First-principles data

ordered Hf0.5Zr0.5O2 (P-4m2) (-1.5% (100) biaxial strain) was studied in GW (G0W0@PBE), where its theoretical smallest direct gap equals 5.914 eV.
Within HSE06@PBE, ordered Ga0.5Al0.5N (R3m) is found to have a theoretical smallest direct gap of 4.027 eV.
Within GW (G0W0@LDA), rock-salt LiCl (Fm-3m) is found to have a theoretical smallest direct gap of 8.959 eV. Experimentally, it has a band gap of 9.4 eV (NaCl structure).
Within GGA-PBEsol, cesium hexaiodoplatinate (Cs2PtI6) (Fm-3m) (-2.4% (001) biaxial strain) (remark: doubtful: the gap is so narrow that the bands may be crossed or inverted) is found to have a theoretical smallest direct gap of 0.188 eV. Measurements on unstrained Cs2PtI6 (Fm-3m) find an optical gap of 1.3 eV (powder, UV-vis-NIR with integrating sphere).
Within r2SCAN+D3(BJ)-ATM, a two-dimensional crystal of gallium(II) selenide (GaSe) (uniaxially strained in-plane by +3%, normal to a shortest lattice vector, remaining dimensions unchanged) is found to have a theoretical smallest direct gap of 2.269 eV.
Within TPSS, ordered Si2.5Ge0.5N4 (Pm) (+1.5% (001) biaxial strain) is found to have a theoretical smallest direct gap of 4.224 eV.
Within HSE06@PBE, silicon dioxide (SiO2) (Cmcm) (+0.5% (100) biaxial strain) is found to have a theoretical smallest direct gap of 7.236 eV. Measurements on unstrained SiO2 (P42/mnm) find an optical gap of 8.75 eV (single crystal, 290 K, optical absorption threshold).
Within GW (G0W0@PBE), ordered Sc0.5Al0.5N (P3m1) is found to have a theoretical smallest direct gap of 4.680 eV.
Na2PtC2 (P-3m1) was studied in HSE06@PBE, where its theoretical smallest direct gap equals 1.080 eV.
Within WC, SnS2 (I-42d) (-1.2% biaxial strain in the (001) plane) is found to have a theoretical smallest direct gap of 1.683 eV. Measurements on unstrained SnS2 (P-3m1) find a smallest direct gap of 2.88 eV (optical measurement).
NaAgB2S4 (I422) was studied in HSE06@PBE, where its theoretical smallest direct gap equals 2.972 eV.
K3TaO8 (I-42m) (-1.5% biaxial strain in the (001) plane) was studied in HSE06@PBE, where its theoretical smallest direct gap equals 5.773 eV.
lithium sulphide (Li2S) (Fm-3m) (under 4 GPa) was studied in PBE0, where its theoretical smallest direct gap equals 6.493 eV.
ZnSnPAs (I212121) was studied in HSE06@PBE, where its theoretical smallest direct gap equals 0.827 eV.
Within PBE0, Al4TeSeS2 (P3m1) is found to have a theoretical smallest direct gap of 2.594 eV.
tetragonal zinc phosphide (+1.6% biaxial strain parallel to (001), zero out-of-plane strain) was studied in GGA-PBE, where its theoretical smallest direct gap equals 0.276 eV. Experimentally, unstrained Zn3P2 (P42/nmc) has a band gap of 1.5 eV.